## Co1 Fe1 Ni1 (space group P3m1)
EAM (force field) results
C44: 48.96 GPa
Poisson's ratio (Hill): 0.340
longitudinal wave speed cL in a polycrystal: 5.179 km s⁻¹
speed of sound (shear waves, polycrystal): 2.548 km s⁻¹
Debye temperature (elastic): 381.0 K
expt.: Co1 Fe1 Ni1 (alloy, Fm-3m): Poisson's ratio 0.34 (isotropic average from single-crystal sound velocities)

## wurtzite AlSb (space group P63mc), at 0.5 GPa
MACE-MPA-0 (machine-learned potential) results
C44: 22.48 GPa
Poisson's ratio (Hill): 0.305
longitudinal wave speed cL in a polycrystal: 4.566 km s⁻¹
speed of sound (shear waves, polycrystal): 2.418 km s⁻¹
Debye temperature (elastic): 259.9 K
expt.: AlSb (F-43m) at ambient pressure: Poisson's ratio 0.268 (isotropic average of measured elastic constants), longitudinal speed of sound 4.85 km/s (298 K), transverse speed of sound 2.84 km/s; AlSb (zincblende, F-43m) at ambient pressure: Debye temperature 292 K (300 K)

## S2 Se2 Sn1 Zr1 (space group P-3m1)
PET-OMat-S+D3(BJ) (machine-learned potential) results
C44: 13.94 GPa

## Ga2 O7 Zn4 (space group P6_3/mmc)
MACE-MPA-0 (machine-learned potential) results
C44: 46.26 GPa
Poisson's ratio (Hill): 0.359
longitudinal wave speed cL in a polycrystal: 6.095 km s⁻¹
speed of sound (shear waves, polycrystal): 2.857 km s⁻¹
Debye temperature (elastic): 421.4 K

## ordered InP0.2As0.8 (space group I-4)
PBEsol results
remark: doubtful
C44: 32.33 GPa
Poisson's ratio (Hill): 0.315
HV (empirical estimate): 3.690 GPa
longitudinal wave speed cL in a polycrystal: 4.075 km s⁻¹
speed of sound (shear waves, polycrystal): 2.119 km s⁻¹
Debye temperature (elastic): 233.6 K

## NaCl-type ZrB (space group Fm-3m), on the lattice of ZrC
PBE results
C44: 60.83 GPa
Drude ħω_p (rms average over x, y and z): 7.197 eV
(ρλ)_avg over directions: 6.762 10⁻¹⁶ Ω m²
Poisson's ratio (Hill): 0.314
longitudinal wave speed cL in a polycrystal: 7.774 km s⁻¹
speed of sound (shear waves, polycrystal): 4.048 km s⁻¹

## C2 Si1 (space group P3m1)
PET-OMat-S (machine-learned potential) results
C44: 186.8 GPa
Poisson's ratio (Hill): 0.180
HV (empirical estimate): 30.02 GPa
longitudinal wave speed cL in a polycrystal: 12.62 km s⁻¹
speed of sound (shear waves, polycrystal): 7.878 km s⁻¹
Debye temperature (elastic): 1242 K

## Cs2LiSbBr6 (space group P4/mmm)
SevenNet-0 (machine-learned potential) results
C44: 5.95 GPa
Poisson's ratio (Hill): 0.309
longitudinal wave speed cL in a polycrystal: 2.669 km s⁻¹
speed of sound (shear waves, polycrystal): 1.404 km s⁻¹
Debye temperature (elastic): 139.7 K

## N3 Sc2 Y1 (space group P-3m1)
PBE results
remark: doubtful
C44: 134.9 GPa
Poisson's ratio (Hill): 0.198
longitudinal wave speed cL in a polycrystal: 8.663 km s⁻¹
speed of sound (shear waves, polycrystal): 5.314 km s⁻¹
Debye temperature (elastic): 750.8 K

## ordered ZnSe0.5Te0.5 (space group R3m)
Stillinger-Weber (force field) results
C44: 28.31 GPa
Poisson's ratio (Hill): 0.316
longitudinal wave speed cL in a polycrystal: 4.722 km s⁻¹
speed of sound (shear waves, polycrystal): 2.447 km s⁻¹
Debye temperature (elastic): 276.6 K

## La2Ni8GaCu (space group P-6m2)
MACE-MPA-0 (machine-learned potential) results
C44: 55.75 GPa
Poisson's ratio (Hill): 0.312
longitudinal wave speed cL in a polycrystal: 4.906 km s⁻¹
speed of sound (shear waves, polycrystal): 2.566 km s⁻¹
Debye temperature (elastic): 347.8 K

## InAlTe3 (space group P63/mmc)
SevenNet-0 (machine-learned potential) results
C44: 8.61 GPa
Poisson's ratio (Hill): 0.448